Simulation summary

| Crystal | Symmetry | System | Functional | Remark | Result | experimental value |
|---|---|---|---|---|---|---|
| MgAgCu | Imma, #74 | uniaxial strain ∥ [010]: +2%, transverse dimensions constant | PBEsol | - | density of states N(E) averaged over approximately E_F ± 0.2 eV 0.386 states/eV per atom; ΔE vs. the undeformed cell 2.465 meV per atom; axial stress under uniaxial loading (tensile positive) 2.542 GPa | - |
| InGaGe | P6_3/mmc, #194 | - | PBEsol | doubtful | density of states N(E) averaged over approximately E_F ± 0.2 eV 0.445 states/eV per atom | - |
| ZrTa2N3 | I4/mmm | - | SevenNet-0 (machine-learned potential) | - | V/N 11.6 Å³/atom | - |
| Ta2O5 | Cmmm, #65 | uniaxial strain ∥ [001]: +4.5%, transverse dimensions constant | HSE06@PBE | - | theoretical E_g 3.71 eV | unstrained Ta2O5 (phase not stated): band gap = 4.0 eV (approximate) |
| KHgSb | P6_3/mmc, #194 | uniaxial strain ∥ [1-100]: -4.5%, transverse dimensions constant | PET-OMAD-S (machine-learned potential) | - | ΔE vs. the undeformed cell 17.63 meV per atom; axial stress under uniaxial loading (tensile positive) -3.827 GPa | - |
| Lu2CoAl3 | P63/mmc | - | PBE | - | unit cell dimension a 5.418 Å; c-axis lattice parameter 8.480 Å | - |
| CoNiGe2 | Pmc2_1, #26 | (100)-plane biaxial strain: +2% | r2SCAN | - | V/N 13.2 Å³/atom | - |
| KLaHfTiO6 | F-43m, #216 | under an applied pressure of 6 GPa | r2SCAN+rVV10 | doubtful | direction-averaged hole mass m_h (harmonic mean) 1.257 m_0 | - |
| Ag3Cu3In2 | Pmm2, #25 | - | PET-OMat-S (machine-learned potential) | - | Voigt–Reuss–Hill shear modulus 32.87 GPa; Young's modulus (Voigt–Reuss–Hill average) 87.96 GPa | - |
| fcc Ru | - | - | PBEsol | - | V/N 13.4 Å³/atom | Ru (P63/mmc): volume = 13.55 Å³/atom (diffraction) |
| HfMoN2 | P-3m1, #164 | (0001)-plane biaxial strain: -3% | PBE | doubtful | mean carrier speed at the Fermi energy 3.756 10⁵ m/s | - |
| MoSeTe | - | two-dimensional crystal | PBE | without LO-TO splitting | highest-frequency Γ mode without LO–TO splitting 316 1/cm | - |
| Pt2In3 | P-3m1, #164 | - | LDA | - | density of states N(E) averaged over approximately E_F ± 0.2 eV 0.269 states/eV per atom | - |
| LiAuCu | Imma, #74 | - | PBEsol | - | formation energy per atom -0.18 eV/atom | - |
| BSb | P3m1, #156 | - | rev-vdW-DF2 | - | theoretical E_g 0.00 eV | - |
| Cd2MgSeTe2 | P3m1, #156 | (0001)-plane biaxial strain: -1% | SevenNet-l3i5+D3(BJ) (machine-learned potential) | - | ΔE vs. the undeformed cell 1.382 meV per atom; mean in-plane stress σ_∥ (positive = tensile) -0.699 GPa | - |